First-principles data

Task: estimate the mBJ result for SrMoF6 (P312) (+0.8% equibiaxial strain in (11-20)).
Answer: net spin moment 0.25 μB/atom

Q: What does DFT (r2SCAN) give for InAl2P3 (Imm2)?
A: The average volume per atom is 22.0 Å³ per atom.

Task: estimate the WC result for TiPdCuAu (I-4m2).
Answer: DOS within ~0.2 eV of E_F 0.924 states/eV per atom, ⟨v_F⟩ 1.949 10⁵ m/s, spin polarization near the Fermi level 11.71 % and largest local spin magnetic moment μ_spin 0.190 Bohr magnetons

Task: estimate the DFT (r2SCAN) result for BaSrCa2Li (P4/mmm) (in the unit cell of BaSrCa2Cu).
Answer: DOS within ~0.2 eV of E_F 1.237 states/eV per atom, free-carrier plasma energy averaged over all directions 2.282 eV, Drude plasma frequency for light polarized in the basal plane 2.222 eV, c-axis Drude plasma frequency 2.400 eV, orientationally averaged ρλ figure of merit 24.23 10⁻¹⁶ Ω m² and ab-plane ρ × λ 26.33 10⁻¹⁶ Ω m²

Q: What does EAM (force field) give for Mo2Ag2Cu (I4mm) (remark: doubtful: it relaxed to a cell whose proportions differ from the given one's by over 8%)?
A: The lowest zone-center optical phonon frequency (negative if imaginary) is 72.09 cm-1.

Task: estimate the DFT (PBEsol) result for AgCu2PS4 (I-42m) (remark: doubtful).
Answer: static dielectric constant ε_0 11.5

Task: estimate the BEEF-vdW result for SrTaN2 (R-3m).
Answer: formation energy per atom -0.98 eV per atom

Task: estimate the PET-OMat-S (machine-learned potential) result for ordered BeCdS1.5Se0.5 (P3m1).
Answer: lowest zone-center optical phonon frequency (negative if imaginary) 38.81 cm-1, lattice thermal conductivity (κ_xx + κ_yy + κ_zz)/3 at 300 K 3.352 W m⁻¹ K⁻¹, κ_lat ⊥ c at 300 K 3.307 W m⁻¹ K⁻¹, κ_ph ∥ c at 300 K 3.442 W m⁻¹ K⁻¹ and mean κ_lat of the monoisotopic crystal at T = 300 K 3.401 W m⁻¹ K⁻¹

Q: What does CHGNet 0.3.0 (machine-learned potential) give for BaMnWO6 (P312) (-1% [11-20] uniaxial strain)?
A: The energy relative to the unstrained structure is 0.381 meV per atom and the uniaxial stress (tension positive) is -0.797 GPa.

Task: estimate the DFT (r2SCAN) result for In2BNSb2 (Cm).
Answer: lowest zone-center optical phonon frequency (negative if imaginary) 44.71 cm-1

Q: What does MACE-MPA-0 (machine-learned potential) give for InGa2Al3Sb6 (P3m1) (at 1 GPa) (remark: without LO-TO splitting)?
A: The highest-frequency Γ mode without LO–TO splitting is 297 cm-1.

Task: estimate the AM05 result for Mn2AlGe (I4mm) (remark: doubtful: it includes the strain energy of another functional's geometry).
Answer: formation energy per atom -0.23 eV per atom

Q: What does DFT (r2SCAN) give for FeGa3 (P42/mnm)?
A: The formation energy per atom is -0.10 eV per atom.
In experiments on FeGa3 (P42/mnm), the formation enthalpy is -99.2 kJ/mol (powder, 298 K, direct synthesis calorimetry).

Q: What does vdW-DF-C09 give for FeAl (Cmcm)?
A: The DOS within ~0.2 eV of E_F is 0.635 states/eV per atom, the ⟨v_F⟩ is 3.246 10⁵ m/s, the spin polarization near the Fermi level is -36.17 % and the largest local spin magnetic moment μ_spin is 1.813 Bohr magnetons.
In experiments on FeAl (Pm-3m), the ordered moment is 0 μB (for Fe).

Q: What does AM05 give for Mg2CdHg4S7 (R3m) (+0.5% equibiaxial strain in (0001))?
A: The average volume per atom is 25.2 Å³ per atom.

Q: What does DFT (LDA) give for VIrAl2 (P4/mmm)?
A: The average volume per atom is 13.6 Å³ per atom.